Simulation summary

cadmium zinc gallium oxide (CdZnGa4O8) [F-43m, No. 216] / RPBE / average electron effective mass: 0.20 m₀
gallium aluminum nitride (GaAlN2) [P3m1, No. 156], -1% uniaxial strain along [1-100] / PBE / average electron effective mass: 0.24 m₀
magnesium aluminum hydride (MgAl2H8), 2D sheet, +1.5% biaxial strain in its plane / PBEsol / average electron effective mass: 0.39 m₀
BiY3O4Se2 [Amm2, No. 38], +1% biaxial strain in the (010) plane / PBEsol (remark: doubtful: the k-points may have missed a band edge, or a crossing of bands) / directionally averaged hole effective mass (harmonic mean): 0.690 m₀
tantalum oxide (Ta2O5) [Cmmm, No. 65], +3% biaxial strain in the (001) plane / RPBE / directionally averaged hole effective mass (harmonic mean): 2.230 m₀
AgW2O6 [Fm-3m] / r2SCAN (remark: doubtful: it includes the strain energy of another functional's geometry) / ΔH_f: -1.92 eV per atom
hafnium zirconium oxide (HfZrO4) [R-3m, No. 166] / LAK (remark: doubtful: it includes the strain energy of another functional's geometry) / ΔH_f: -3.79 eV per atom
magnesium tin cadmium sulfide (MgSn2CdS4) [Cmmm, No. 65], at 6 GPa / PW91 / calculated VBM–CBM gap: 0.00 eV
AlGa2N2Sb [P3m1, No. 156] / TPSS / ΔH_f: -0.42 eV per atom
TaSi4C5 [R3m, No. 160] / GFN1-xTB (tight binding) / bulk modulus B: 185 GPa
TaV3C4 [P-6m2] / MACE-MPA-0 (machine-learned potential) / cell volume per atom: 11.4 Å³ per atom
4H-ZnS, +1.5% biaxial strain in the (0001) plane / r2SCAN / average electron effective mass: 0.19 m₀; vs measured: unstrained ZnS (F-43m): electron mass = 0.2 m_e (infrared cyclotron resonance in pulsed fields)
Zn2GeP2Br2 [C2] / PET-OMat-S+D3(BJ) (machine-learned potential) (remark: without LO-TO splitting) / highest-frequency Γ mode without LO–TO splitting: 403 cm-1
CrTiCN [Cm], +3.6% biaxial strain in the (001) plane, other dimensions held / SCAN / D(E) averaged from about 0.4 eV below to about 0.4 eV above E_F: 0.118 states/eV per atom / maximum spin magnetic moment on a single atom: 2.436 Bohr magnetons
NaLiNbO2 [P3m1] / PBE+D3(BJ) / cell volume per atom: 12.2 Å³ per atom
TiZr3O8 [I4/mmm], at 4 GPa / PBE / cell volume per atom: 10.6 Å³ per atom
cadmium tin oxide (CdSnO2) [P4/nmm, No. 129] / LDA / calculated VBM–CBM gap: 0.98 eV
magnesium zinc aluminum oxide (MgZnAl4O8) [F-43m, No. 216], +3.6% biaxial strain in the (001) plane / PBE / strain energy per atom: 18.09 meV/atom / average of the two in-plane principal stresses (tension taken as positive): 8.118 GPa
VTa2C2Si [I4mm, No. 107], on the lattice of Ta2NbC2Si / r2SCAN / D(E) averaged from about 0.2 eV below to about 0.2 eV above E_F: 0.309 states/eV per atom
GaBN2 [Pmm2, No. 25] / TPSS (remark: doubtful) / directionally averaged hole effective mass (harmonic mean): 0.668 m₀
C [Fd-3m, No. 227], +1% biaxial strain in the (001) plane, other dimensions held / GW (G₀W₀@PBE) / calculated E_g^dir: 7.138 eV; vs measured: unstrained C (Fd-3m): smallest direct gap = 7.3 eV (ultraviolet reflectance with Kramers-Kronig analysis)
TeBr2 [P4_2/mnm, No. 136], at 1 GPa / PBEsol+D3(BJ) (remark: doubtful) / average electron effective mass: 0.33 m₀
LiNbO3-type TiMnO3, +3% biaxial strain in the (0001) plane / r2SCAN / magnetization M: 0.00 μB/atom
manganese aluminum carbide (Mn3AlC) [Pm-3m, No. 221] / MACE-MPA-0 (machine-learned potential) / ΔH_f: -0.26 eV per atom